Calculated properties

HSE06+D3(BJ) run on C₃H₅N₅ (P2₁/c, No. 14), P = 1 GPa (remark: without LO-TO splitting) finished: top zone-centre optical mode = 3329 cm^-1
MACE-MPA-0+D3(BJ) (machine-learned potential) run on Na₂SrSe₂ (P-3m1, No. 164) (remark: without LO-TO splitting) finished: top zone-centre optical mode = 198 cm^-1
DFT-r2SCAN run on Ti₃IrN (Pm-3m, No. 221) (remark: without LO-TO splitting) finished: top zone-centre optical mode = 675 cm^-1
PET-OMat-S (machine-learned potential) run on MgBe₃S₃Se (Pmm2, No. 25) (remark: without LO-TO splitting) finished: top zone-centre optical mode = 609 cm^-1
PET-OMat-S (machine-learned potential) run on Cu2AuIn (P4/mmm) (remark: without LO-TO splitting) finished: top zone-centre optical mode = 178 cm^-1
r²SCAN+D3(BJ) run on C₂₀H₁₀N₂ (P-1, No. 2) (remark: without LO-TO splitting) finished: top zone-centre optical mode = 3215 cm^-1
MACE-MPA-0 (machine-learned potential) run on Cu4ZrSnSe6 (Cm) (remark: without LO-TO splitting) finished: top zone-centre optical mode = 252 cm^-1
DFT-HSE06 run on MnSiAl₂ (I4/mmm, No. 139) (remark: doubtful; without LO-TO splitting) finished: top zone-centre optical mode = 338 cm^-1
MACE-MPA-0 (machine-learned potential) run on Hf₂NbFe₄Ge₄ (Immm, No. 71) (remark: without LO-TO splitting) finished: top zone-centre optical mode = 285 cm^-1
DFT-PBEsol run on CrPt₅ (P4/mmm, No. 123) (remark: without LO-TO splitting) finished: top zone-centre optical mode = 274 cm^-1
SevenNet-l3i5 (machine-learned potential) run on W₃VN₄ (Fmm2, No. 42) (remark: without LO-TO splitting) finished: top zone-centre optical mode = 625 cm^-1
r²SCAN+D3(BJ) run on p-chloranil (C₆Cl₄O₂), P = 3 GPa (remark: without LO-TO splitting) finished: top zone-centre optical mode = 1717 cm^-1; vs lab value: C6Cl4O2 (P21/c) at ambient pressure: highest zone-centre phonon 1690 cm⁻¹ (powder, FTIR absorption)
DFT-PBEsol run on MgAg2Sn (P4/mmm) (remark: without LO-TO splitting) finished: top zone-centre optical mode = 229 cm^-1
DFT-r2SCAN run on Fe2PtMnNi4 (P4/mmm) (remark: without LO-TO splitting) finished: top zone-centre optical mode = 304 cm^-1
SevenNet-l3i5 (machine-learned potential) run on ordered HgSe₀.₆Te₀.₄ (Imm2, No. 44) (remark: without LO-TO splitting) finished: top zone-centre optical mode = 155 cm^-1
DFT-PBEsol run on BaNiPdP4 (I-4m2) (remark: without LO-TO splitting) finished: top zone-centre optical mode = 477 cm^-1